YC12 (Fm-3m, No. 225) was studied in r2SCAN meta-GGA, where its volume equals 7.2 Å³ per atom.
LaTaN2O (Fmmm, No. 69) was studied in DFT (PBEsol), where its volume equals 12.9 Å³ per atom.
Ta4Ge3P (R-3m, No. 166) was studied in r2SCAN meta-GGA, where its volume equals 17.4 Å³ per atom.
U3Si2C2 (I4/mmm, No. 139) was studied in HISS (remark: doubtful: it relaxed to a cell whose proportions differ from the given one's by over 8%), where its volume equals 18.0 Å³ per atom.
Ti5Al2C3 MAX phase (+1% (11-20) biaxial strain) was studied in DFT (PBEsol), where its volume equals 13.1 Å³ per atom.
Within r²SCAN+rVV10, BaNiCu2 (R-3m, No. 166) is found to have a volume of 20.2 Å³ per atom.
Within r²SCAN+D3(BJ), ZrTaSnS6 (Cm, No. 8) (+1% (001) biaxial strain) is found to have a volume of 22.2 Å³ per atom.
Within DFT (PBEsol), AgSbO (Pnma, No. 62) is found to have a volume of 20.4 Å³ per atom.
Within PET-MAD-S 1.6 (machine-learned potential), V2CSb (P63/mmc, No. 194) (+3% (0001) biaxial strain) is found to have a volume of 14.0 Å³ per atom.
Within TM, Sc4C3P (R-3m, No. 166) is found to have a volume of 14.1 Å³ per atom.
Co3AgAl4 (P4/mmm) was studied in AM05, where its volume equals 12.4 Å³ per atom.
PtPdNi3 (Imm2) was studied in DFT (PBEsol), where its volume equals 12.3 Å³ per atom.
Within r²SCAN+D3(BJ), C2H5N3O3 (Cc, No. 9) (at 2 GPa) is found to have a volume of 7.5 Å³ per atom. As measured, C2H5N3O3 (Cc) at ambient pressure has a volume of 8.42 Å³/atom (77 K, diffraction).
TlZn2I5 (C2, No. 5) was studied in r2SCAN meta-GGA, where its volume equals 41.4 Å³ per atom.
Within HSE06 hybrid DFT, Cr3C2 (Cmcm, No. 63) ([010] axis strained uniaxially by +1.2%) is found to have a volume of 8.6 Å³ per atom. In the lab, unstrained Cr3C2 (Pnma) shows a volume of 9.02 Å³/atom (diffraction).
Within rVV10, C2HCl5 (Pnma, No. 62) (at 1.5 GPa) is found to have a volume of 18.9 Å³ per atom.
Within HSE06 hybrid DFT, Y4Co2Sn5 (C2/m, No. 12) (+0.5% (010) biaxial strain) is found to have a volume of 23.1 Å³ per atom.
BiSb3S3Te3 (Imm2) (at 2 GPa) was studied in DFT (PBEsol), where its volume equals 25.8 Å³ per atom.
Within DFT (PBEsol), MgAl2B6 (P6/mmm, No. 191) is found to have a volume of 8.7 Å³ per atom.
CV2 (P-3m1, No. 164) (+1% (11-20) biaxial strain) was studied in DFT (PBEsol), where its volume equals 10.7 Å³ per atom. In experiments on unstrained CV2 (Pbcn), the volume is 10.99 Å³/atom (diffraction).
IrNi2Ge4 (R-3m) was studied in GAM, where its volume equals 15.6 Å³ per atom.
Within PET-OMat-S (machine-learned potential), HfW2Sn (P21/m) is found to have a volume of 18.9 Å³ per atom.
Ti2VSi2 (P4/mbm, No. 127) was studied in r2SCAN meta-GGA, where its volume equals 14.5 Å³ per atom.
Within DFT (PBEsol), ZnGaAlS4 (I-4, No. 82) (at 0.5 GPa) is found to have a volume of 20.2 Å³ per atom.
Within rVV10, C8H6N2O2S4 (P-1, No. 2) is found to have a volume of 12.2 Å³ per atom. As measured, C8H6N2O2S4 (P-1) has a volume of 12.81 Å³/atom (298 K, diffraction).
tetragonal SrSnO3 (I4/mcm, No. 140) (at 6 GPa) was studied in HSE06 hybrid DFT, where its volume equals 12.8 Å³ per atom. Experimentally, SrSnO3 (Pnma) at ambient pressure has a volume of 13.07 Å³/atom (diffraction).
Within BLYP, Y3FeSn (Pm-3m, No. 221) is found to have a volume of 28.0 Å³ per atom.
Within GFN1-xTB (tight binding), Ga6PAs5 (C2, No. 5) ([100] axis strained uniaxially by +3%) is found to have a volume of 24.0 Å³ per atom.
Within r2SCAN meta-GGA, RuPt2NiAl4 (Cmmm, No. 65) is found to have a volume of 13.4 Å³ per atom.
Within rev-vdW-DF2, HRhS2 (Pmn21, No. 31) (+1.6% (010) biaxial strain) is found to have a volume of 16.1 Å³ per atom.
Within DFT (PBEsol), ordered Hg0.4Zn0.6Te (I-4m2, No. 119) is found to have a volume of 30.6 Å³ per atom.
YTaO4 (P-4m2, No. 115) (at 2.5 GPa) was studied in SevenNet-0 (machine-learned potential), where its volume equals 11.4 Å³ per atom. When YTaO4 (P2/c) at ambient pressure is measured, the volume is 12.25 Å³/atom (diffraction).